Computed values

| compound | space group | system | method | remark | result | expt. |
|---|---|---|---|---|---|---|
| ZrHf$_4$S$_{10}$ | - | atomically thin sheet | LAK | - | IP 6.7 eV | - |
| trigonal HgMgO$_2$ | P3m1, trigonal | - | r2SCAN meta-GGA | - | mean atomic volume 14 Å³/atom | - |
| trigonal WVSe$_2$S$_2$ | P3m1, trigonal | - | r2SCAN meta-GGA | doubtful: it includes the strain energy of another functional's geometry | formation energy -0.7 eV per atom | - |
| InAlPAs | Pm | - | GGA-PBE | doubtful: it includes the strain energy of another functional's geometry | formation energy -0.4 eV per atom | - |
| Be2BiBr | P3m1 | on the lattice of Be2BiI | HSE06 hybrid DFT | - | calculated E$_{gap}$ 0.0 eV | - |
| rock-salt AgCl | Fm-3m | +1.5% shear strain between [001] and [110] | GFN1-xTB (tight binding) | - | average electron effective mass 0.74 m_0 | unstrained AgCl (Fm-3m): electron mass 0.43 m_e (polaron mass, cyclotron resonance) |
| tetragonal perovskite TiPbO$_3$ | - | - | DFT-LDA | - | mean atomic volume 12 Å³/atom | volume 12.62 Å³/atom (298 K, diffraction) |
| NiFe | C2/m | +3% uniaxial strain along [010] | MEAM (force field) | - | strain energy 6.654 meV per atom; σ$_{uniaxial}$ (tensile > 0) 5.890 GPa | - |
| Mg2OsH6 | Fm-3m | +2% biaxial strain in the (111) plane | GGA-PBEsol | - | lowest zone-center optical phonon frequency (negative if imaginary) 157.4 cm⁻¹ | - |
| tetragonal Hf$_3$Ge$_2$ | P4/mbm, tetragonal | - | r2SCAN+SOC | - | density of states within about 0.2 eV of the Fermi energy 0.599 states/eV per atom | - |
| YAlO3 | R-3c | +2.25% biaxial strain in the (0001) plane | GW (G0W0@PBE) | - | calculated smallest direct gap 6.724 eV | - |
| AlSe | - | atomically thin sheet, ε = +1.5% along the shortest lattice translation, zero transverse strain | CHGNet 0.3.0+D3(BJ) (machine-learned potential) | - | strain energy 1.018 meV per atom; uniaxial stress (tension positive) 0.525 N/m | - |